Calculated properties

formula	space group	system	measured	theory	volume [Å³ per atom]
Ti2BBi2	P63/mmc, hexagonal	-	-	GGA-PBE	22.4
Nd2O2S	P-3m1, trigonal	-	volume = 18.31 Å³/atom (diffraction)	r2SCAN meta-GGA	18.7
Na4Co3O8	P4132, cubic	-	-	r2SCAN+U	10.7
CsAg3S2	P-3m1, trigonal	-	CsAg3S2 (C2/m): volume = 24.09 Å³/atom (diffraction)	r2SCAN+rVV10	29.0
Li2CaH4	Cmcm, orthorhombic	-	-	r2SCAN meta-GGA	10.3
RbTl2TaS4	Ama2, orthorhombic	-	-	r2SCAN meta-GGA	30.2
Zn4Te3S	Pmn21	-	-	r2SCAN+rVV10	25.7
RbNbBr6	F-43m	-	-	HSEsol	36.2
La5SbSe4	I4/mmm	-	-	r2SCAN+rVV10	29.5
WRuB	Cmcm	-	-	r2SCAN meta-GGA	11.7
NiPdPt2O6	Cmmm	-	-	r2SCAN meta-GGA	11.1
NaH4BO4	I41/a	-	NaH4BO4 (P21/c): volume = 8.88 Å³/atom (diffraction)	r2SCAN+rVV10	7.7
La2AlGe2	Cmcm	-	-	DFT-LDA	23.7
NaZrS2	P63/mmc, hexagonal	-	-	r2SCAN meta-GGA	20.0
TlYS2	P-3m1, trigonal	-	-	r2SCAN meta-GGA	26.6
chalcopyrite BeSiAs2	-	-	-	r2SCAN+rVV10	18.8
Cs3Fe2Cl9	P-3m1, trigonal	-	Cs3Fe2Cl9 (P63/mmc): volume = 28.79 Å³/atom (diffraction)	r2SCAN+U+rVV10	27.5
Cs2Ni3In5	R-3m	-	-	r2SCAN meta-GGA	35.9
SrNb3O6	P6322, hexagonal	spin polarization neglected	-	r2SCAN meta-GGA	14.1
Cs2NaVS4	Fddd	-	-	r2SCAN+rVV10	32.8
ScHfSi	I4/mmm, tetragonal	-	-	GGA-PBE	20.0
PaTc2Sn	Fm-3m, cubic	-	-	r2SCAN meta-GGA	18.6
NaF	P63/mmc, hexagonal	-	NaF (Fm-3m): volume = 12.49 Å³/atom (341 K, diffraction)	HSE06 hybrid DFT	12.5
NbNiOs2	P4/mmm, tetragonal	-	-	r2SCAN meta-GGA	14.0